Crystal & Symmetry & Case & Theory & Remark & Result & expt. \\
\hline
Pd2Si & Fm-3m & - & WC & - & average DOS within approximately ±0.2 eV of the Fermi level 0.600 states/eV per atom; mean magnitude of the group velocity on the Fermi surface 5.535 10⁵ m/s & - \\
Cs₂CuSbBr₆ & P4/mmm & - & PET-OMAD-S (machine-learned potential) & - & ΔHf -1.1 eV per atom & - \\
GeZrO₃ & Amm2 & - & PBE & - & mass density 4.880 g/cc; mean nearest-neighbour distance 1.956 angstrom; a-axis lattice constant 4.023 angstrom; lattice constant b 5.821 angstrom; c-axis length 6.156 angstrom; mean distance between the germanium site and the 5 closest atoms 2.362 angstrom & - \\
rock-salt AlAs & Fm3̄m & - & SCAN & - & average DOS within approximately ±0.2 eV of the Fermi level 0.362 states/eV per atom; mean magnitude of the group velocity on the Fermi surface 7.508 10⁵ m/s; E − EWZ 350.7 meV/atom & - \\
Sn₅S₃Se₇ & Cm & - & LDA & doubtful & hole effective mass (harmonic mean over directions) 0.626 mₑ & - \\
SnGe₂SiO₈ & Imm2 & 8 GPa & HSE06@PBE & - & theoretical electronic band gap 4.1 eV & - \\
tetragonal SrRuO₃ & I4/mcm & - & PBE & - & volume per atom 12 Å³ per atom & SrRuO3 (Pnma): volume = 12.08 Å³/atom (diffraction) \\
GeBiInSe4 & I-4m2 & - & PBE & - & ΔHf -0.3 eV per atom & - \\
Mn₃Co₂Ni₇ & P2/m & - & MEAM (force field) & - & B0 180 GPa & - \\
SnReS₂Se₂ & P3m1 & (0001) biaxial strain, ε = -1% & r²SCAN+D3(BJ) & - & a-axis lattice constant 3.454 angstrom; c-axis length 24.58 angstrom; mass density 6.891 g/cc; mean nearest-neighbour distance 2.540 angstrom; shortest S–X distance (X in the first shell) 2.416 angstrom; largest S–ligand distance in the first coordination shell 2.562 angstrom & - \\
NaSi₂N₃ & Cmc2₁ & uniaxial ε_[010] = -2.4%, ε⊥ = 0 & PBEsol & - & theoretical electronic band gap 4.4 eV & - \\
NbMoN₂ & P3̄m1 & - & WC & - & average DOS within approximately ±0.2 eV of the Fermi level 0.399 states/eV per atom & - \\
Cd₃CoSe₂S₂ & Amm2 & AFM stacking of FM (001) layers & PBE & - & a-axis lattice constant 4.176 angstrom; lattice constant b 8.328 angstrom; c-axis length 11.81 angstrom; mass density 4.997 g/cc; mean nearest-neighbour distance 2.473 angstrom & - \\
KBa₄Sb₃O & I4/mcm & uniaxial ε_[001] = +2%, ε⊥ = 0 & PBE & - & mean nearest-neighbour distance 2.902 angstrom; shortest O–X distance (X in the first shell) 2.581 angstrom; largest O–ligand distance in the first coordination shell 2.581 angstrom & - \\
La3Ni5HfO14 & P321 & - & PBE+U & - & maximum local spin moment 2.090 μ_B & - \\
In₅AgTe₃ & P6̄2m & - & PBEsol & - & volume per atom 27 Å³ per atom & - \\
Zr₃GeO₈ & Pmm2 & - & MACE-MPA-0 (machine-learned potential) & - & lowest Γ-point phonon frequency excluding acoustic modes (imaginary reported as negative) 80.89 cm^-1 & - \\
FeNi₅ & P3̄m1 & 8 GPa & PBEsol & - & average DOS within approximately ±0.2 eV of the Fermi level 1.340 states/eV per atom; DOS spin polarization near EF -73.58 %; maximum local spin moment 2.504 μ_B & - \\
SrSi₂ & P3̄m1 & - & r2SCAN & - & theoretical electronic band gap 0.0 eV & SrSi2 (P4332): band gap = 0.04 eV (polycrystal, electrical transport) \\
HfGeSi₄N₈ & I4̄ & uniaxial [001] strain of +0.5% & PBEsol & - & effective mass of electrons 0.51 mₑ & - \\
WSSe & - & nanosheet & LDA & - & theoretical electronic band gap 1.8 eV & - \\
Li2ZrF6 & P-31m & - & SCAN & doubtful & hole effective mass (harmonic mean over directions) 2.209 mₑ & - \\
NaLiVO2 & Cm & +1.5% uniaxial strain along [010] & MACE-MPA-0 (machine-learned potential) & - & volume per atom 14 Å³ per atom & - \\
Pb₃SSeTe & I4mm & - & LDA & - & theoretical electronic band gap 0.3 eV & - \\
wurtzite BN & - & - & HSE06 & - & theoretical electronic band gap 6.6 eV & BN (hexagonal, P63/mmc): band gap = 6.4 eV (approximate) \\
ScCu₂InO₄ & P3̄m1 & (0001) biaxial strain, ε = +2% & LDA & - & strain energy per atom 6.292 meV/atom; half-trace of the in-plane stress tensor (compression negative) 4.105 GPa & - \\
Sr₂RuBiO₆ & P4/mmm & in the Sr₂RuNbO₆ lattice & PBE & doubtful & DOS spin polarization near EF -48.88 % & - \\
AuCuSnBi & P3m1 & (112̄0) biaxial strain, ε = +2% & SevenNet-l3i5 (machine-learned potential) & - & volume per atom 23 Å³ per atom & - \\
Cd₂Zn₃SeTe₄ & R3m & - & PBEsol & - & theoretical electronic band gap 0.5 eV & - \\
B₂NP & P6̄m2 & - & rev-vdW-DF2 & - & ΔHf 0.1 eV per atom & - \\
PtNiAl2 & P4/mmm & - & optB88-vdW & - & average DOS within approximately ±0.2 eV of the Fermi level 0.383 states/eV per atom; mean magnitude of the group velocity on the Fermi surface 7.656 10⁵ m/s & - \\
Sr₂CaTi₃O₉ & P4/mmm & 6 GPa & AM05 & - & effective mass of electrons 0.51 mₑ & - \\